First-principles data

DFT-r2SCAN run on In3AlN4 (Cm), +1.5% biaxial strain in the (001) plane, other dimensions held finished: ⟨dNN⟩ = 2.040 Å, shortest N–neighbor distance in the first coordination shell = 1.929 Å, longest N bond length in the first coordination shell = 2.243 Å
SevenNet-0 (machine-learned potential) run on Nb₄CP₃ (Pmmm, no. 47) (remark: without LO-TO splitting) finished: maximum zone-center phonon frequency (no LO-TO splitting) = 468 1/cm
DFT-PBE run on BN, sheet, +1.2% uniaxial strain along a shortest lattice vector finished: lowest ω_opt(Γ) (< 0 if imaginary) = 805.6 1/cm
DFT-PBE run on TiSiC2 (P3m1) finished: cell length a = 3.212 Å, lattice constant c = 10.60 Å, mass per unit volume = 3.506 g/cm^3, ⟨dNN⟩ = 1.942 Å, shortest Ti–neighbor distance in the first coordination shell = 1.993 Å, longest Ti bond length in the first coordination shell = 2.097 Å
DFT-HSE06 run on ZrSnS₄, sheet finished: EA = 6.00 eV
DFT-PBEsol run on GeSe, sheet, +1% biaxial strain in its plane (remark: without LO-TO splitting) finished: maximum zone-center phonon frequency (no LO-TO splitting) = 238 1/cm
DFT-PBEsol run on β′-AgZn (Pm-3m), -0.75% biaxial strain in the (001) plane finished: average DOS within approximately ±0.2 eV of the Fermi level = 0.242 states/eV per atom, Fermi velocity averaged over the Fermi surface = 14.71 10⁵ m/s, E_strained − E_unstrained = 1.110 meV per atom, mean in-plane stress (negative in compression) = -0.813 GPa
DFT-HSE06 run on ScAlN2 (P4/mmm), +1.2% biaxial strain in the (100) plane finished: calculated minimum vertical band gap = 1.791 eV
DFT-PBE run on B1 RbF finished: shear modulus (VRH average) = 12.84 GPa, Hill-averaged Young's modulus = 32.89 GPa, c11 = 50.10 GPa, c12 = 12.49 GPa, c44 = 9.90 GPa; vs observed: shear modulus = 12.7 GPa, Young's modulus = 33.35 GPa (NaCl structure, polycrystal, 298 K, Voigt-Reuss-Hill average of single-crystal constants, from single-crystal elastic constants), C11 = 57 GPa (rock salt, single crystal), C12 = 14 GPa (NaCl type, single crystal, 298 K), C44 = 9.3 GPa (NaCl type, single crystal, 298 K)
DFT-r2SCAN run on ordered Cd₀.₁Zn₀.₉ (Amm2, no. 38), +1.5% biaxial strain in the (001) plane, other dimensions held (remark: doubtful: the k-mesh, or the interpolation on it, may be too coarse) finished: average DOS within approximately ±0.2 eV of the Fermi level = 0.240 states/eV per atom
DFT-PBEsol run on rock-salt HfN (Fm3̄m, no. 225) finished: cell volume per atom = 11.4 Å3/atom; vs observed: volume = 11.53 Å³/atom (diffraction)
DFT-r2SCAN run on K₂SbNbO₆ (Pm, no. 6) finished: shortest Sb–neighbor distance in the first coordination shell = 1.977 Å, longest Sb bond length in the first coordination shell = 2.000 Å
MS2 run on Ta₄BC (P4/nbm, no. 125) (remark: doubtful: it includes the strain energy of another functional's geometry) finished: energy relative to the I422 ordering = -6.411 meV per atom
GFN1-xTB (tight binding) run on TiSnPt₂S₈ (C2/m, no. 12) (remark: doubtful: it relaxed to a cell whose proportions differ from the given one's by over 8%; without LO-TO splitting) finished: maximum zone-center phonon frequency (no LO-TO splitting) = 359 1/cm
DFT (LDA) run on rhombohedral graphite (C) (R3̄m, no. 166), started as C2/m finished: cell volume per atom = 8.5 Å3/atom; vs observed: volume = 8.74 Å³/atom (diffraction)
SevenNet-0 (machine-learned potential) run on In₆Se₇ (P2₁/m, no. 11), +1% uniaxial strain along [100] finished: cell volume per atom = 27.2 Å3/atom; vs observed: unstrained In6Se7 (P21): volume = 25.55 Å³/atom (diffraction)
WC run on SrCuGaP₂ (I4̄m2, no. 119) finished: K0 = 72 GPa
DFT-PBEsol run on ZrWC₂ (P6̄m2, no. 187), -2% biaxial strain in the (0001) plane finished: lowest ω_opt(Γ) (< 0 if imaginary) = 150.2 1/cm
DFT (LDA) run on GaAlO₃ (Cm, no. 8), +3.6% shear strain between [001] and [010] finished: reciprocal of the direction-averaged inverse hole effective mass = 3.221 m_e
DFT-HSE06 run on cubic LaScO₃ finished: calculated Eg = 4.04 eV; vs observed: LaScO3 (Pnma): band gap = 6.0 eV (onset of optical conductivity)
DFT-r2SCAN run on ordered Sn₀.₂₅Ge₀.₇₅S (Pm, no. 6) finished: CBM effective mass = 0.25 m_e
rigid-ion Morse (force field) run on antifluorite Li₂O, +3.6% biaxial strain in the (110) plane, other dimensions held finished: lowest ω_opt(Γ) (< 0 if imaginary) = 400.3 1/cm
DFT-PBE run on tetragonal CsAuCl3 perovskite (I4/mmm) finished: lowest ω_opt(Γ) (< 0 if imaginary) = 29.46 1/cm
DFT-PBEsol run on MgCdZnTe₃ (P3m1, no. 156), -0.5% biaxial strain in the (0001) plane finished: CBM effective mass = 0.09 m_e